First-principles data

* copper selenite in P2₁/c: r²SCAN V/N 14 A^3/atom [lab value: volume = 13.36 Å³/atom (diffraction)]
* C₉H₁₄O₃ in P1̄: r²SCAN+rVV10 2p orbital population per C atom (occupied states) 2.7, band center ε_2p − E_VBM of occupied C states -4.74 eV, 1s orbital population per H atom (occupied states) 0.6, band center ε_1s − E_VBM of occupied H states -4.93 eV, 2p orbital population per O atom (occupied states) 4.6, band center ε_2p − E_VBM of occupied O states -3.64 eV
* C₁₉H₁₇NS in P1̄: r²SCAN+rVV10 effective mass of electrons at an angle of 16° to the normal of the ab plane 1.7 mₑ, electron m* at 12° relative to the a axis 3.4 mₑ, conduction-band effective mass 11° off the ac-plane normal 7.7 mₑ
* CaPdAu₂ in R3̄m: r²SCAN calculated band-gap energy 0.0 eV
* RbNaAgF₆ in C2: HSE calculated band-gap energy 2.2 eV
* TaIr₄Al₅ in P4/mmm: r²SCAN optical reflectivity R at 450 nm 43 %, optical reflectivity R at 550 nm 51 %, optical reflectivity R at 633 nm 55 %, optical reflectivity R at 650 nm 56 %
* Mg₅Pd₄Pt in P4/mmm: r²SCAN CIELAB lightness L* 84, CIELAB a* 0.00, b* 8, colour coordinate C* (CIELAB) 8
* cubic Ni₃B₇O₁₃I boracite: r²SCAN+U 5p orbital population per I atom (occupied states) 5.4, band center ε_5p − E_VBM of occupied I states -1.02 eV
* BaGdAuSe2S in Cmcm: r²SCAN+rVV10 V/N 26 A^3/atom
* NbW2Mo in F-43m: r²SCAN CIELAB lightness L* 79, CIELAB a* 2, b* 0.00, colour coordinate C* (CIELAB) 2
* Y₂Ni₃GaSn₄ in P4̄m2: r²SCAN unscreened plasma frequency 3.99 eV, RMS Fermi velocity 5.76 ×10⁵ m/s, electrical resistivity times electron MFP 18.7 ×10⁻¹⁶ Ω m², lowest plasma frequency ω_p 2.77 eV, maximum Drude plasma frequency 4.47 eV, product of resistivity and electron mean free path along the most favourable axis 15.2 ×10⁻¹⁶ Ω m²
* CaCoTe₂O₈ in Cmmm: r²SCAN+U modulus of rigidity (G) 60.5 GPa, Young's modulus 158 GPa, ν 0.31, mass density 5.44 g/cm3, bulk modulus (K) 122 GPa, universal anisotropic index 4.1